Formula	Space group	System	experiment	Theory	Remark	Result
delafossite AgInO2	R-3m	Hg substituting for In, 1 in 7	-	r²SCAN	-	substitutional energy 4.80 eV
Y3Co2Zn	P4/mmm, #123	(110) surface plane, 9.4 Å thin film	-	r²SCAN	doubtful: it includes the strain energy of another functional's geometry	surface energy 1.37 J m⁻²
YIn3N4	Pm-3m	neutral Y vacancy, 32-atom cell, from the pure elements	-	PBEsol	-	formation energy 9.61 eV
Sc3In2Te6	C2/m, #12	-	-	SevenNet-l3i5 (machine-learned potential)	-	heat of formation -0.89 eV/atom
BaPdGe2	R-3m	(11-20) surface, 6.4 Å film	-	HSE03+SOC	-	E_vac − E_F 3.30 eV
LiMoOsAl	F-43m	neutral Mo-on-Os antisite, 32-atom cell	-	r²SCAN	-	density of electronic states g(E) within roughly 0.4 eV on either side of the Fermi level 0.352 states/eV per atom
ScZr4N4	I4/m, #87	-	-	PBEsol	-	bulk modulus B 209 GPa
SrSnO3	Imma, #74	substitutional vanadium impurity at the tin site, 1 in every 6 substituted	-	DD-RSH-CAM	-	calculated electronic gap between occupied and empty levels 5.511 eV; total spin moment m_s of the cell 1 μB; maximum site-projected spin moment 0.893 μB
TiSi2C3	Imm2, #44	(100) surface plane, 9.4 Å thin film	-	HSE06	-	mean distance to the closest neighbouring atom 1.864 Å; height difference between the highest and lowest nuclei in the film 8.152 Å; separation of the closest pair of atoms 1.792 Å
K2NiF6	Fm-3m	-	a = 8.11 Å (cubic)	HSE06	-	a-axis length 8.204 Å; ρ_calc 3.018 g/cm3; mean distance to the closest neighbouring atom 2.022 Å; separation of the closest pair of atoms 1.767 Å
Cu2HgSiTeS3	Cm	-	-	HSE06	-	ρ_calc 5.590 g/cm3; mean distance to the closest neighbouring atom 2.289 Å; a-axis length 8.045 Å; lattice constant b 7.953 Å; cell parameter along the c axis 6.628 Å; conventional unit-cell parameter β 125.7 deg
CuSn2Sb3	Cc, #9	substitutional gallium impurity at the tin site (site 2 of 2), 1 in every 12 substituted	-	vdW-DF-cx	-	density of electronic states g(E) within roughly 0.4 eV on either side of the Fermi level 0.197 states/eV per atom
YbAgSe2	P212121	Pb substituting for Ag, 1 in 8	-	PBEsol	doubtful: two programs disagree under PBEsol	substitutional energy -0.59 eV
Ba3Mg4Zn2Sb6	P31m, #157	-	-	HSE06	doubtful: it includes the strain energy of another functional's geometry	mixing enthalpy with respect to P-3m1 BaZn2Sb2 and P-3m1 BaMg2Sb2 5.611 meV/atom
Ta2NbIn2Se6	C2	Pb substituting for Ta, 1 in 6	-	MS1	-	density of electronic states g(E) within roughly 0.4 eV on either side of the Fermi level 0.263 states/eV per atom
Mn3Cu4Ge2	P-62m	(10-10) surface, 17.9 Å film	-	HSE06	-	density of electronic states g(E) within roughly 0.2 eV on either side of the Fermi level 0.271 states/eV per atom; spin polarization near E_F -22.99 %; maximum site-projected spin moment 4.301 μB
As2O3	P21, #4	isolated sheet, 2-layer-thick film	-	r²SCAN-L	-	E_vac − E_CBM 2.19 eV
Ta2WMo8	C2/m, #12	(001) surface plane, 13.6 Å thin film	-	EAM (force field)	-	surface energy 2.64 J m⁻²
NaTmS2O8	P21/m, #11	(010) surface plane, 10.3 Å thin film	-	HISS	-	calculated electronic band gap 5.61 eV
ordered Mg1.5Zn0.5Au	P4/mmm, #123	substitutional mercury impurity at the gold site, 1 in every 16 substituted	-	AM05	doubtful: it includes the strain energy of another functional's geometry	substitutional energy 0.67 eV
Ca2H3Br	P-3m1, #164	neutral calcium self-interstitial, periodic cell with 54 atoms	-	HSE06	-	maximum host-atom displacement 0.818 Å
Sr2HfTe4	Pbam	-	-	PET-OMAD-S (machine-learned potential)	-	bulk modulus B 36 GPa
AcTlSe2	R-3m, #166	-	-	PBEsol	-	Debye temperature from elastic constants 165.3 K
NbTe5	Cmcm, #63	-	-	rVV10	-	density of electronic states g(E) within roughly 0.4 eV on either side of the Fermi level 0.533 states/eV per atom
LuH2Br	R-3m, #166	isolated sheet, 1L nanosheet	-	r²SCAN+D4+SOC	-	cleaving energy 0.20 J m⁻²
wurtzite GaP	P63mc	Fe substituting for Ga, 1 in 18	-	HSE06	-	calculated electronic gap between occupied and empty levels 1.041 eV; total spin moment m_s of the cell 4.999 μB; maximum site-projected spin moment 3.747 μB
Ta2O5	Pmmn, #59	substitutional silicon impurity at the oxygen site (site 1 of 3), dopant: Si, 10%	undoped Ta2O5 (Amm2): band gap = 4.0 eV (powder, diffuse reflectance)	HSE12s	-	calculated widest DOS gap near the Fermi level E_F 0.649 eV; calculated electronic gap between occupied and empty levels 0.000 eV
Ba2CaTaO6	C2/m, #12	(010) surface plane, 8.9 Å thin film	-	HSE06	-	density of electronic states g(E) within roughly 0.2 eV on either side of the Fermi level 0.510 states/eV per atom
ordered Rb0.5Li0.5Br	Immm, #71	-	-	r²SCAN+D3(BJ)	-	calculated min. direct gap 4.962 eV
Sr6Rh2Ag	P-31m	(10-11) surface, 9.5 Å film	-	N12	-	E_vac − E_F 2.20 eV
BaPtIn3	P4/nmm	(100) surface, 4.8 Å film	-	r²SCAN	-	surface energy 0.69 J m⁻²
Fr2Ni3Te4	Fmmm	-	-	BEEF-vdW	doubtful: it includes the strain energy of another functional's geometry	heat of formation -0.45 eV/atom